DFT results

Within GGA-PBEsol, La2ScFeO6 (space group P-1) (remark: not the ground state) is found to have a largest local magnetic moment (spin contribution) of 3.885 μB.

Within r²SCAN, ordered V2Al2.5Ga0.5 (space group P-1, #2) is found to have a D(E) averaged from about 0.4 eV below to about 0.4 eV above EF of 0.418 states/eV per atom and an energy of mixing ΔE_mix (reference states: V2Al3 and V2Ga3, both in space group C2/m) of -3.540 meV/atom.

In experiments on AgInTe2 (chalcopyrite, I-42d), the band gap is 0.97 eV (300 K). Within HSE, AgInTe2 (space group P21) is found to have a calculated bandgap energy of 0.7 eV.

Within HSE, Cu3Zn (space group I4/mmm, #139) is found to have a D(E) averaged from about 0.4 eV below to about 0.4 eV above EF of 0.217 states/eV per atom.

Within GGA-PBEsol, a (1 0 0) slab of NiTa2O6 (space group P42/mnm, #136) (9.5 Å film) is found to have a largest local magnetic moment (spin contribution) of 1.540 μB.

A neutral phosphorus-on-antimony antisite (site 2 of 3) in ordered InP0.625Sb0.375 (space group Pm, #6) (32-atom cell) was studied in r²SCAN, where its calculated HOMO-LUMO energy gap ΔEHL equals 0.000 eV.

Within vdW-DF2, a neutral vacancy on the indium sublattice in ordered In0.2Ga0.4Al0.4N (space group I4mm, #107) (50-atom cell, from the pure elements) (remark: doubtful: it includes the strain energy of another functional's geometry) is found to have an E_form of 0.7 eV.

Within GGA-PBEsol, a neutral vacancy on the chromium sublattice (site 1 of 3) in Ta3VCr7Al (space group P3m1, #156) (36-atom cell) is found to have a D(E) averaged from about 0.4 eV below to about 0.4 eV above EF of 0.862 states/eV per atom.

Within DFT-LDA, substitutional lanthanum on the strontium site in SrTiO3 (space group R-3c, #167) (1 in 8) (remark: doubtful: it includes the strain energy of another functional's geometry) is found to have a substitution energy E_sub of -1.2 eV.

The (110) surface of Ba3Au4Cu2 (space group C2/m) (8.5 Å film) was studied in HSE, where its D(E) averaged from about 0.2 eV below to about 0.2 eV above EF equals 0.325 states/eV per atom.

The (11-20) surface of Al2AsSb (space group P3m1) (10.4 Å film) was studied in r2SCAN+D3(BJ)+SOC, where its electron affinity χ equals 3.8 eV.

Substitutional silicon on the indium site in Ba2Zn4InGe3 (space group P-4m2, #115) (1 in 4) was studied in r²SCAN, where its substitution energy E_sub equals 0.4 eV.

A (11-20) slab of NbTi2SiC4 (space group P3m1, #156) (6.5 Å film) was studied in r2SCAN+SOC (remark: doubtful: it includes the strain energy of another functional's geometry), where its γ_surf equals 2.0 J/m2.

A neutral cobalt-on-boron antisite in Ti3Co5B2 (space group P4/mbm, #127) (40-atom cell) was studied in r2SCAN+rVV10, where its D(E) averaged from about 0.4 eV below to about 0.4 eV above EF equals 0.497 states/eV per atom.

ZrW2MoN2 (space group P4mm) was studied in r²SCAN, where its lattice parameter along the a axis equals 3.034 angstrom, its unit-cell parameter c equals 8.412 angstrom, its crystal density equals 12.50 g cm⁻³, its mean nearest-neighbour distance equals 2.206 angstrom and its shortest interatomic distance d_min equals 2.135 angstrom.

Within HSE, AgCu4 (space group I4/mmm, #139) is found to have a calculated bandgap energy of 0.0 eV.

Substitutional yttrium on the lanthanum site in La2NiAl4Ge2 (space group I4/mmm, #139) (1 in 8) was studied in HSE, where its D(E) averaged from about 0.4 eV below to about 0.4 eV above EF equals 0.325 states/eV per atom.

Within GGA-PBEsol, Ti8Ta6Al (space group R-3) is found to have a volume per atom of 17 A^3/atom.

When SO3 (P21/c) is measured, a = 6.2, b = 4.06, c = 9.31 Å (X-ray diffraction, on the paper's own axes). Within r2SCAN+rVV10, SO3 (space group P21/c, #14) (remark: doubtful: two programs disagree under rev-vdW-DF2) is found to have a lattice parameter along the a axis of 6.014 angstrom and a unit-cell parameter c of 8.730 angstrom.

Within optPBE-vdW, Hf2GaBi3 (space group P-4m2, #115) is found to have a D(E) averaged from about 0.4 eV below to about 0.4 eV above EF of 0.465 states/eV per atom.

Within HSE, the (100) surface of Sr2Ag2In (space group C2/c) (10.3 Å film) is found to have a calculated bandgap energy of 0.0 eV.

Within HSE, substitutional barium on the lanthanum site in LaSbP2 (space group Cm, #8) (1 in 9) (remark: doubtful: it includes the strain energy of another functional's geometry) is found to have a substitution energy E_sub of 2.0 eV.

Within r²SCAN, Rh2AgSi (space group P4/mmm, #123) is found to have a formation energy from the elements of -0.5 eV per atom.

Neutral interstitial hydrogen in ordered Sn0.0625Ge0.875Si0.0625 (space group R3m, #160) (48-atom cell) was studied in GGA-PBEsol (remark: doubtful), where its net spin magnetization integrated over the cell equals 0.371 μB and its largest local magnetic moment (spin contribution) equals 0.012 μB.

Ti6Ta2Mo (space group P-3) was studied in EAM (force field) (remark: doubtful), where its bulk modulus B0 equals 128 GPa.

A neutral vacancy on the selenium sublattice (site 1 of 3) in ordered Hf0.5Zr0.5Se1.5Te0.5 (space group P-3m1, #164) (36-atom cell, from the pure elements) was studied in OFR2 (remark: doubtful: it includes the strain energy of another functional's geometry), where its E_form equals 3.8 eV.

Within r2SCAN+D3(BJ), a neutral S-on-Se antisite (site 2 of 6) in Sn3GeS2Se6 (space group P3m1) (36-atom cell, from the pure elements) is found to have an E_form of -0.3 eV.

A (1 1 0) slab of Pd2AgSb (space group Fm-3m, #225) (9.1 Å film) was studied in HSE, where its E_vac − EF equals 4.6 eV.

Neutral interstitial oxygen in ordered Hf0.2Zr0.8C (space group C2/m, #12) (30-atom cell) was studied in HSE, where its D(E) averaged from about 0.4 eV below to about 0.4 eV above EF equals 0.117 states/eV per atom.

Hf substituting for Sc in Sc2PBi (space group R-3m) (1 in 14) was studied in HSE, where its D(E) averaged from about 0.4 eV below to about 0.4 eV above EF equals 0.268 states/eV per atom.

V4Co5Pd (space group Cm, #8) was studied in PET-OMat-S (machine-learned potential), where its formation energy from the elements equals -0.1 eV per atom.

The (100) surface of Hf2ZrN (space group Cmmm) (7.2 Å film) was studied in r2SCAN+SOC, where its D(E) averaged from about 0.2 eV below to about 0.2 eV above EF equals 0.769 states/eV per atom.